Computed values

- Co4Ca2Si2GeSb [Amm2, orthorhombic]: r2SCAN formation energy -0.44 eV per atom
- AuScO2 [R-3m, rhombohedral]: r2SCAN formation energy -2.46 eV per atom
- ScGaAl2N4 [Pmm2]: DD-RSH-CAM computed lowest direct band-gap energy E_dir 4.544 eV
- WRuIrCo [Pmmm]: PBEsol bulk modulus 343 GPa
- Ag3LiY2Ba2 [I4mm, tetragonal], [001] axis strained uniaxially by -1.5%: LDA average DOS within approximately ±0.2 eV of the Fermi level 0.822 states/eV per atom, total energy per atom referenced to zero strain 0.812 meV atom⁻¹, applied uniaxial stress (σ > 0 for tension) -0.739 GPa
- AlGa2Sc2N5 [R3m, rhombohedral]: r2SCAN static dielectric constant ε0 40.8
- GaIn2Ir3Fe3Ti3 [Imm2, orthorhombic]: HSE06 formation energy -0.38 eV per atom
- Ba2AlTaO6 (barium aluminum tantalate) [Fm-3m, cubic]: TASK (remark: doubtful) direction-averaged hole mass mh (harmonic mean) 1.243 m0
- Zn2Cd2Mg2Te5Se [Pm, monoclinic]: PET-OMat-S (machine-learned potential) polycrystalline transverse sound velocity 1.760 km/s, θD^el 184.7 K
- AgAlTe2 (silver aluminium telluride) [Pmn21, orthorhombic], +0.8% equibiaxial strain in (100): LDA computed Eg 0.00 eV [measured: unstrained AgAlTe2 (I-42d): band gap 2.3 eV]
- Ba4Cu2Sb3P [Cm]: PBEsol lowest ω_opt(Γ) (< 0 if imaginary) 52.65 cm^-1
- L12 Rh3Ta, -3.6% strain along [110], no Poisson relaxation: LDA (remark: without LO-TO splitting) highest Γ-point phonon frequency 285 cm^-1